Sr2SiS4 (P21/m): theory against experiment

Band gap
- calculated, MS-B86bl: 3.47 eV
- calculated, GLLB-SC: 5.40 eV
- calculated, DD-r2SCANH: 4.69 eV
- calculated, an optimally tuned hybrid with spin-orbit coupling: 4.86 eV
- calculated, optB88-vdW: 2.89 eV
- calculated, evGW0: 5.03 eV
- calculated, DFT-r2SCAN: 3.40 eV
- calculated, GW (G₀W₀@r2SCAN): 4.83 eV
- calculated, MVS: 3.64 eV
- calculated, G0W0 with spin-orbit coupling: 4.88 eV
- calculated, vdW-DF2: 2.97 eV
- calculated, DFT-HSE06: 3.96 eV
- calculated, r2SCANh: 4.02 eV
- calculated, DFT-PBEsol: 2.75 eV
- measured: 4.35 eV (monoclinic P21/m, powder, diffuse reflectance)

Density
- calculated, r2SCANh: 3.2 g/cm³
- calculated, DFT-HSE06: 3.183 g/cm³
- calculated, r2SCAN+rVV10: 3.26 g/cm³
- calculated, DFT-r2SCAN: 3.19 g/cm³
- measured: 3.18 g/cm³ (monoclinic, direct density measurement)
- measured: 3.23 g/cm³ (monoclinic, X-ray density)